Calculated properties

| Crystal | Space group | System | Functional | Result | measured |
|---|---|---|---|---|---|
| hexagonal WC (tungsten carbide) | No. 186 | with the lattice vectors of WN | PBEsol | c44 -17.22 GPa | - |
| tetragonal intermetallic Fe6PtAg | No. 123 | - | EAM (force field) | c44 75.76 GPa; Poisson's ratio (Voigt–Reuss–Hill average) 0.393; longitudinal acoustic velocity (polycrystalline average) 3.973 km s⁻¹; polycrystalline shear wave velocity 1.666 km s⁻¹; elastic Debye temperature θD 240.0 K | - |
| rhombohedral ordered AlP0.5As0.5 | No. 160 | - | PET-OMAD-S (machine-learned potential) | c44 34.21 GPa; Poisson's ratio (Voigt–Reuss–Hill average) 0.278; calculated Vickers hardness (empirical relation) 5.916 GPa; longitudinal acoustic velocity (polycrystalline average) 6.444 km s⁻¹; polycrystalline shear wave velocity 3.574 km s⁻¹; elastic Debye temperature θD 425.3 K | - |
| tetragonal OSeZr | No. 129 | - | SevenNet-0 (machine-learned potential) | c44 59.42 GPa; Poisson's ratio (Voigt–Reuss–Hill average) 0.344; longitudinal acoustic velocity (polycrystalline average) 5.673 km s⁻¹; polycrystalline shear wave velocity 2.763 km s⁻¹; elastic Debye temperature θD 371.6 K | - |
| tetragonal Gd2TiAlO6 (gadolinium titanium aluminum oxide) | No. 123 | - | SevenNet-l3i5 (machine-learned potential) | c44 73.14 GPa; Poisson's ratio (Voigt–Reuss–Hill average) 0.313; longitudinal acoustic velocity (polycrystalline average) 6.564 km s⁻¹; polycrystalline shear wave velocity 3.427 km s⁻¹; elastic Debye temperature θD 510.5 K | - |
| InN (indium nitride) | - | - | PBE | c44 46.76 GPa; Poisson's ratio (Voigt–Reuss–Hill average) 0.309; calculated Vickers hardness (empirical relation) 7.987 GPa; longitudinal acoustic velocity (polycrystalline average) 5.371 km s⁻¹; polycrystalline shear wave velocity 2.821 km s⁻¹; elastic Debye temperature θD 372.0 K | Vickers hardness = 11.2 GPa, Debye temperature = 660 K (calorimetric, fit over narrow temperature range, heat capacity Debye fit); InN (P63mc): C44 = 55 GPa (film, grazing-incidence inelastic x-ray scattering) |
| trigonal CPbSnV | No. 156 | - | PET-OMat-S (machine-learned potential) | c44 21.38 GPa; Poisson's ratio (Voigt–Reuss–Hill average) 0.306; longitudinal acoustic velocity (polycrystalline average) 3.656 km s⁻¹; polycrystalline shear wave velocity 1.932 km s⁻¹; elastic Debye temperature θD 231.7 K | - |
| TaNbN2 | P3m1 | - | MACE-MPA-0 (machine-learned potential) | c44 42.02 GPa; Poisson's ratio (Voigt–Reuss–Hill average) 0.411; longitudinal acoustic velocity (polycrystalline average) 5.376 km s⁻¹; polycrystalline shear wave velocity 2.087 km s⁻¹; elastic Debye temperature θD 301.5 K | - |
| rhombohedral ordered In0.8Al0.2N | No. 160 | - | SevenNet-l3i5 (machine-learned potential) | c44 44.06 GPa; Poisson's ratio (Voigt–Reuss–Hill average) 0.326; calculated Vickers hardness (empirical relation) 8.038 GPa; longitudinal acoustic velocity (polycrystalline average) 5.784 km s⁻¹; polycrystalline shear wave velocity 2.941 km s⁻¹; elastic Debye temperature θD 397.8 K | - |
| trigonal ordered Sn3.5Ge1.5Pb | No. 156 | - | MACE-MPA-0 (machine-learned potential) | c44 8.32 GPa | - |
| tetragonal Ru4HfTiSi4 (ruthenium hafnium titanium silicide) | No. 123 | - | PET-OMat-S (machine-learned potential) | c44 42.15 GPa; Poisson's ratio (Voigt–Reuss–Hill average) 0.358; longitudinal acoustic velocity (polycrystalline average) 5.758 km s⁻¹; polycrystalline shear wave velocity 2.708 km s⁻¹; elastic Debye temperature θD 364.8 K | - |
| rhombohedral CHfSnW | No. 160 | - | MACE-MPA-0 (machine-learned potential) | c44 56.53 GPa; Poisson's ratio (Voigt–Reuss–Hill average) 0.317; longitudinal acoustic velocity (polycrystalline average) 4.293 km s⁻¹; polycrystalline shear wave velocity 2.224 km s⁻¹; elastic Debye temperature θD 294.2 K | - |